Simulation summary

Calculations on NbMnSi (Pnma) with r²SCAN yield a mean atomic volume of 14.1 Å^3/atom. In experiments on NbMnSi (P-62m), the volume is 14.07 Å³/atom (diffraction).
Calculations on intermetallic MnCo2Ir (P4/nmm) with r²SCAN yield a calculated VBM–CBM gap of 0.00 eV.
Calculations on Hg2PoS (I-42d) with r2SCAN+rVV10 yield a net magnetic moment μ of 0.00 μB/atom.
Calculations on Ni2SnRuO6 (nickel tin ruthenium oxide) (R3) with r2SCAN+U+rVV10 (remark: the magnetic order is undecided) yield a maximum local moment m_max of 1.67 μB and a magnetic polarization J of 0.00 T.
Calculations on TiCu3P2 (titanium copper phosphide) (P-3m1) with r2SCAN+rVV10 yield a net magnetic moment μ of 0.00 μB/atom.
Calculations on PdGeO4 (P2/m) with r²SCAN yield a formation enthalpy of -1.09 eV per atom.
With r2SCAN+rVV10, we obtain for RuSiO5 (P1) a maximum local moment m_max of 1.08 μB and a magnetic polarization J of 0.07 T.
Calculations on intermetallic Mn2Co5Sn (Amm2) with r²SCAN yield a modulus of rigidity of 97 GPa and a Young's modulus E of 247 GPa.
Calculations on brownmillerite Sr2Fe2O5 (Ima2) with r2SCAN+U yield a calculated direct band gap of 2.31 eV. Measurements on Sr2Fe2O5 (Ima2) find a band gap of 2.0 eV (film, optical transmission edge).
With r²SCAN, we obtain for A15 Mo3Si (Pm-3n) a net magnetic moment μ of 0.00 μB/atom.
With r2SCAN+rVV10, we obtain for AgBiTeSe (F-43m) a net magnetic moment μ of 0.00 μB/atom.
Calculations on Al4Mo6O15 (R-3c) with derived from the RPA on the spins' coupling (on r2SCAN+U's orbitals) yield a RPA stabilisation of the most favourable antiparallel state with respect to the ferromagnet of 697 meV per magnetic atom.
With r²SCAN, we obtain for MnIr6AlB (manganese iridium aluminum boride) (F-43m) a D_calc of 16.94 g/cm^3, a formation energy with respect to competing phases of 84 meV/atom, an energy of cohesion of 6.54 eV per atom and a N(EF) of 0.53 per eV per atom.
With r²SCAN, we obtain for intermetallic FeGa2Sn (P4/nmm) a D_calc of 7.32 g/cm^3, a formation energy with respect to competing phases of 81 meV/atom, an energy of cohesion of 3.40 eV per atom and a N(EF) of 0.35 per eV per atom.
With r²SCAN, we obtain for α-AlF3 (R-3c) a mean atomic volume of 10.7 Å^3/atom. Experiment gives it a volume of 10.90 Å³/atom (diffraction).
With r²SCAN, we obtain for ZnIn2GeN4 (Pc) a mean atomic volume of 13.3 Å^3/atom.